DFT results

formula & space group & case & functional & remark & result & experiment \\
\hline
Na$_2$GeS$_3$ & Cmc2$_1$ & - & PBEsol & - & mean electron effective mass 0.42 m_e & - \\
hafnium zirconium niobium nitride HfZrNbN$_3$ & P$\bar{3}$m1 & - & PBEsol & - & volume 11.2 Å³/atom & - \\
scandium strontium vanadium oxide ScSr$_2$VO$_6$ & P4/mmm & - & PBEsol & - & volume 12.3 Å³/atom & - \\
CuGaO2 & I4mm & at 8 GPa & HSEsol & - & calculated band gap 0.00 eV & CuGaO2 (phase not stated) at ambient pressure: optical gap 3.6 eV (direct absorption edge, at F and L points) \\
WReS$_3$Se & P3m1 & - & rVV10 & - & formation energy -0.53 eV/atom & - \\
SiGe & C2/c & at 2 GPa & r²SCAN & doubtful & mean electron effective mass 0.26 m_e & - \\
CaCl$_2$ (calcium chloride) & - & 2D sheet & r²SCAN & - & electron affinity 2.15 eV & - \\
Cd$_2$Hg$_4$S$_3$Te$_3$ & P3m1 & - & PBEsol & - & lattice constant a 4.371 Å; lattice constant c 21.48 Å; density 7.037 g/cm³; mean distance to the nearest neighbour 2.646 Å & - \\
zirconium tungsten oxide ZrWO$_5$ & Pm & - & LAK & doubtful: it includes the strain energy of another functional's geometry & formation energy -2.90 eV/atom & - \\
AgBiO2 & R-3m & +1% biaxial strain in the (0001) plane & PBE & - & mean electron effective mass 0.46 m_e & - \\
MoVS3Te & P3m1 & - & PBE+D3(BJ) & - & net magnetic moment 0.11 μB/atom & - \\
intermetallic Ag$_5$In$_4$Sn & Cm & (010) biaxial strain, ε = -2% & r²SCAN & - & calculated band gap 0.00 eV & - \\
magnesium manganese boride MgMnB & P6$_2$22 & - & PBE & - & largest spin moment on one atom 2.090 μB & - \\
intermetallic NiAuRuAl & Pmmm & at a pressure of 9 GPa & MACE-MPA-0 (machine-learned potential) & doubtful: it relaxed to a cell whose proportions differ from the given one's by over 8% & volume 13.3 Å³/atom & - \\
α-copper(I) tetrachloroaluminate & - & - & PET-OMat-S (machine-learned potential) & - & volume 26.3 Å³/atom & CuAlCl4 (Pna21): volume 25.06 Å³/atom (293 K, diffraction) \\
Mo$_2$SSe$_2$Te & P3m1 & (0001) biaxial strain, ε = +1.5% & PET-MAD-S 1.6+D3(BJ) (machine-learned potential) & - & volume 21.5 Å³/atom & - \\